Simulation summary

Ba5SrAuScHf2Ti2O18 (I-4m2) by DFT-r2SCAN -> volume 13.5 Å3/atom
TiRu3B2 (Amm2), no spin by DFT-r2SCAN -> volume 11.3 Å3/atom
Sn3O5 (P21/c) by r2SCAN+rVV10 -> volume 13.8 Å3/atom
Zn2ScAlSeS4 (R3m) by optB86b-vdW -> volume 20.7 Å3/atom
CaV3O7 (Pnma) by r2SCAN+U -> volume 13.0 Å3/atom; vs lab value: volume 13.01 Å³/atom (250 K, diffraction)
Bi3NbO5 (Pc) by r2SCAN+rVV10 -> volume 17.0 Å3/atom
Cu2Mo2S5 (P-3) by r2SCAN+rVV10 -> volume 18.4 Å3/atom
Mg3TiSe5 (C2/m) by r2SCAN+rVV10 -> volume 21.6 Å3/atom
Zn3In (P-3), nonmagnetic calculation by DFT-r2SCAN -> volume 18.2 Å3/atom
PdVSe4 (P63/mmc) by DFT-r2SCAN -> volume 21.4 Å3/atom
ordered KCrTe1.75Se0.25 (P3m1) by r2SCAN+rVV10 -> volume 28.4 Å3/atom
NbMo3Fe4Si3P (Pm) by DFT-r2SCAN -> volume 13.0 Å3/atom
LaHfSbO6 (P21/c) by r2SCAN+rVV10 -> volume 13.3 Å3/atom
YMnF6 (C2/c) by r2SCAN+U -> volume 13.1 Å3/atom
Y3RuSb4 (P4/nmm) by r2SCAN+rVV10 -> volume 27.4 Å3/atom
ZrTi2Fe2Rh3Sn3 (P3m1) by DFT-r2SCAN -> volume 16.7 Å3/atom
fergusonite LaNbO4 (C2/c) by DFT-r2SCAN -> volume 14.0 Å3/atom; vs lab value: volume 13.95 Å³/atom (diffraction)
In2Ge (P-3m1) by DFT-r2SCAN -> volume 25.1 Å3/atom
Ti3V2O8 (P42/nnm) by r2SCAN+U -> volume 10.9 Å3/atom
Co2GeTe5 (P2/m) by r2SCAN+rVV10 -> volume 24.4 Å3/atom
Cs2TlMnCl6 (Fm-3m) by r2SCAN+rVV10 -> volume 29.6 Å3/atom
Al9P (Pm) by DFT-r2SCAN -> volume 17.6 Å3/atom
Sr2RuIO6 (P21/c) by DFT-r2SCAN -> volume 14.6 Å3/atom
Li4MoO5 (P-1) by DFT-r2SCAN -> volume 8.8 Å3/atom; vs lab value: volume 8.91 Å³/atom (diffraction)